Calculated properties

Within r²SCAN, Zr2N2S (space group P63/mmc) is found to have a magnetic moment of 0.00 μB/atom.

KGeClF2 (space group P21/m) was studied in HSE06, where its calculated smallest valence-to-conduction band separation at the same k-point equals 4.71 eV.

Within HSE06 with spin-orbit coupling, SrBeBiH (space group P3m1) is found to have a calculated E_gap of 1.26 eV.

Within r2SCAN+rVV10, demicheleite-(I) (bismuth sulfide iodide) (space group Pnma) is found to have a ρ of 6.41 g/cm^3, a formation energy with respect to competing phases of 53 meV/atom and a cohesive energy of 2.81 eV per atom. When it is measured, the density is 6.75 g/cm³ (paraelectric phase I, X-ray density).

SrAu2Hg (space group Fm-3m) was studied in r²SCAN, where its enthalpy of formation equals -0.52 eV per atom.

rutile MgF2 (space group P42/mnm) was studied in r2SCAN+rVV10, where its ρ equals 3.21 g/cm^3, its formation energy with respect to competing phases equals -3811 meV/atom and its cohesive energy equals 5.07 eV per atom. Measurements on it find a density of 3.18 g/cm³ (sellaite) and a cohesive energy of 4.91 eV per atom (heats of formation).

Zr6RuPbSe (space group P-6) was studied in isotropic Eliashberg theory in r2SCAN, where its r2SCAN superconducting transition temperature from isotropic Eliashberg theory equals 2.5 K.

AgTaO3 (silver tantalate) (space group R-3c) was studied in r²SCAN, where its enthalpy of formation equals -2.23 eV per atom.

Li3NiMoO5 (space group P-1) was studied in r2SCAN+U, where its enthalpy of formation equals -2.00 eV per atom.

Within HSE06, Lu2O2S (lutetium oxysulfide) (space group P-3m1) is found to have a calculated smallest valence-to-conduction band separation at the same k-point of 4.20 eV and a ρ of 8.87 g/cm^3. Experiment gives Lu2O2S (P-3m1) an optical gap of 4.48 eV (at an unstated temperature, by diffuse reflectance, on a powder) and a density of 9.02 g/cm³ (hexagonal).

LiHF2 (lithium hydrogen difluoride) (space group R-3m) was studied in r²SCAN, where its ρ equals 2.30 g/cm^3, its formation energy with respect to competing phases equals -19 meV/atom and its cohesive energy equals 3.88 eV per atom. In experiments on it, the density is 2.22 g/cm³.

Within r²SCAN, Pt2NbAl (space group P63/mmc) is found to have a magnetic moment of 0.00 μB/atom.